Computed values

With DFT-r2SCAN, we obtain for Y5RhAu9 [I4mm] a crystal density of 12.49 g/cm^3, an energy relative to the most stable decomposition products of 38 meV atom⁻¹, an atomisation energy per atom of 4.66 eV/atom and a density of states at the Fermi energy of 0.37 per eV per atom.
Calculations on Mn3Ni2Cu [P-3m1] with DFT-r2SCAN yield a K_0 of 141 GPa.
Calculations on Rb2ZnSiTe4 [I-42m] with DFT-HSE06 yield a computed E_g (direct) of 2.13 eV, a computed fundamental gap including spin–orbit effects of 1.68 eV, a crystal density of 4.61 g/cm^3 and an energy relative to the most stable decomposition products of 19 meV atom⁻¹.
With Boltzmann equation in the hybrid HSE06, we obtain for Na3Au5S4 [R-3m] a fraction of the lattice thermal conductivity due to wave-like tunneling at 300 K with the HSE06 hybrid functional of 16 %, a max-to-min anisotropy ratio of the phonon thermal conductivity at 300 K from HSE06 BTE calculations of 2.50, a lattice thermal conductivity along the least conductive direction at 300 K (BTE, HSE06) of 0.76 W/mK, a mean phonon Γ/ω (HSE06, 300 K) of 4.3 % and an average lattice thermal conductivity at 300 K from the Boltzmann transport equation (HSE06) of 1.14 W/mK.
With r²SCAN+U+rVV10, we obtain for NiGaAlO4 [Imma] a volume per atom of 9.7 A^3/atom.
With DFT-r2SCAN, we obtain for the (01-12) surface of KPaO3 [R-3c] an ionization potential of 4.43 eV.
With r²SCAN+rVV10, we obtain for BaPdF4 [I4/mcm] a formation energy per atom of -2.83 eV/atom.
With r²SCAN, from the optical spectrum, we obtain for rock-salt TaC [Fm-3m] (wavelength: 633, thickness: 10) a free-carrier plasma energy of 8.45 eV. Measurements on it find a plasma energy of 7.9 eV (fit to optical phase data).
Calculations on GeSb4Se4 [P-3m1] with r²SCAN+D4 yield a net magnetic moment μ of 0.00 μB per atom.
Calculations on Pa2Fe3Co [Cmcm] (wavelength: 633, thickness: 10) with r²SCAN, from the optical spectrum yield a free-carrier plasma energy of 1.88 eV.
Calculations on CaSmBi2 [R-3m] with DFT-PBEsol yield a crystal density of 7.78 g/cm^3 and a density of states at the Fermi energy of 0.66 per eV per atom.
With Boltzmann equation in r²SCAN+U, with Ni's mass set to 24.3, we obtain for NiSi(BO3)2 [R-3] (temperature: 300, mass of: Ni, mass: 24.3) a mean relative phonon linewidth at 300 K (BTE, r2SCAN+U, one element's mass changed) of 0.61 %, an off-diagonal fraction of the phonon thermal conductivity at 300 K in an r2SCAN+U BTE calculation with the mass of one atomic species changed of 1.06 %, a four-phonon scattering fraction for heat-carrying phonons at 300 K (BTE, r2SCAN+U, one element's mass changed) of 3.3 % and a phonon mean free path at 50% cumulative lattice thermal conductivity at 300 K (BTE, r2SCAN+U, one element's mass changed) of 40.2 nm.